Simulation summary

HgSe₂Te₄Zn₅ in No. 156 / PBEsol (remark: doubtful: the gap is so narrow that the bands may be inverted) / directionally averaged hole effective mass (harmonic mean) 0.129 m0
Nb₂SSe₇W₂ in No. 156, at 4 GPa / LDA / V/N 19 A^3/atom
PtPd₂NiSi₄ (platinum palladium nickel silicide) in No. 6, -0.75% biaxial strain in the (001) plane / PBEsol / V/N 14 A^3/atom
FeIr3Sn4 in R3 / PET-OMat-S (machine-learned potential) (remark: not the ground state) / c44 48.85 GPa
rutile (titania) / AM05 / directionally averaged hole effective mass (harmonic mean) 3.567 m0 [experiment: TiO2 (anatase, I41/amd): hole mass 0.8 m_e]
BrIn₂P in No. 160 / PBEsol+D3 / directionally averaged hole effective mass (harmonic mean) 0.555 m0
GeO₈SiSn₂ in No. 44, -3.6% biaxial strain in the (001) plane / HSE06@PBE / calculated smallest direct gap 3.452 eV
AlN in Fm-3m, +2% uniaxial strain along [111] / MEAM (force field) (remark: without LO-TO splitting) / highest optical phonon frequency at Γ 427 cm⁻¹ [experiment: AlN (F-43m): highest zone-centre phonon 646 cm⁻¹ (film, infrared spectroscopic ellipsometry)]
BGaNSb in No. 160 / PET-MAD-S 1.6 (machine-learned potential) (remark: doubtful: it includes the strain energy of another functional's geometry) / ΔEf 0.0 eV/atom
B4 zinc(II) oxide / MACE-MPA-0+D3(BJ) (machine-learned potential) / V/N 12 A^3/atom [experiment: volume 11.80 Å³/atom (diffraction)]
ScLaBiFeO6 in R3 / PBEsol / V/N 13 A^3/atom
Cd₂O₈SSe in No. 38 / SevenNet-0 (machine-learned potential) / V/N 15 A^3/atom
V-Fe compound VFe in No. 221 / LDA / density of states N(E) averaged over approximately EF ± 0.2 eV 1.519 states/eV per atom / average Fermi velocity 2.586 10⁵ m/s / spin polarization near the Fermi level 56.48 % / G_Hill 49.79 GPa / Hill-averaged Young's modulus 140.7 GPa / c11 306.1 GPa [experiment: shear modulus 65.6 GPa (ultrasonic pulse-echo)]
Sc₃In₂N₅ (scandium indium nitride) in No. 139 / PBEsol / c33 333.0 GPa / c44 139.1 GPa / Poisson's ratio (Hill) 0.232 / isotropic aggregate VP 7.775 km/s / transverse elastic wave velocity in the polycrystal 4.594 km/s / Debye characteristic temperature from elastic data 666.2 K
Cd2SnSe2Te in P3m1, at 6 GPa / LDA (VWN) / density of states N(E) averaged over approximately EF ± 0.2 eV 0.148 states/eV per atom
W₂TaSi₆ (tungsten tantalum silicide) in No. 12 / PET-OMat-S (machine-learned potential) / lowest optical-branch frequency at the BZ center (negative for an imaginary mode) 124.4 cm⁻¹
HfO₈Si₂Sn in No. 82 / SevenNet-0 (machine-learned potential) / compression modulus 211 GPa
copper cobalt tin selenide in No. 42, at 3 GPa / PBEsol / V/N 21 A^3/atom [experiment: Cu2CoSnSe4 (I-42m) at ambient pressure: volume 22.72 Å³/atom (diffraction)]
hafnium metal in No. 225 / PBE+SOC (remark: doubtful) / average Fermi velocity 4.323 10⁵ m/s
PtHg2 in P4/mmm, +3% uniaxial strain along [110] / PBEsol (remark: without LO-TO splitting) / highest optical phonon frequency at Γ 168 cm⁻¹
MgZnO₂ (magnesium zinc oxide) in No. 8, -2.4% uniaxial strain along [010] / r2SCAN / lattice parameter along the a axis 10.69 angstrom / cell length b 3.155 angstrom / cell parameter along the c axis 9.264 angstrom / ρ_calc 4.307 g/cm3 / average nearest-neighbor distance 1.961 angstrom / d_min(Zn–first shell) 1.973 angstrom
Cu₆SnGe (copper tin germanide) in No. 25, +2% uniaxial strain along [001] / PBE (remark: doubtful) / E_strained − E_unstrained 1.213 meV per atom
AsB₄P₂Sb in No. 25 / LDA / ΔEf -0.1 eV/atom
YSc2InN4 in I-4m2, -0.75% biaxial strain in the (001) plane / optB88-vdW / V/N 13 A^3/atom
BiVS₄ (bismuth vanadium sulfide) in No. 187, +0.8% uniaxial strain along [11-20] / PBE+D3(BJ) / magnetic moment 0.1 μB per atom
body-centered cubic elemental sodium / PBEsol / V/N 36 A^3/atom [experiment: volume 37.71 Å³/atom (5 K, diffraction)]
Ta in Im-3m / r2SCAN / density of states N(E) averaged over approximately EF ± 0.2 eV 1.266 states/eV per atom / average Fermi velocity 6.125 10⁵ m/s
CdZn2Te3 in Cm, Cm order with 44% unlike pairs / PBEsol / electron effective mass m* 0.07 m0
Zr₃Cu₄Ge₂ (zirconium copper germanide) in No. 189 / TPSS / density of states N(E) averaged over approximately EF ± 0.2 eV 0.363 states/eV per atom
CaSrTi₂O₆ (calcium strontium titanium oxide) in No. 25 / PET-OMat-S (machine-learned potential) / V/N 12 A^3/atom
Y3Sc2GaN6 in P2/m / r2SCAN / ρ_calc 5.428 g/cm3 / average nearest-neighbor distance 2.249 angstrom / lattice parameter along the a axis 5.810 angstrom / cell length b 3.300 angstrom / cell parameter along the c axis 8.146 angstrom / interaxial angle β in the conventional cell 91.35 °
ZrSnTe₄ (zirconium tin telluride), nanosheet, +3.2% biaxial strain in its plane / PBE / calculated band gap 0.0 eV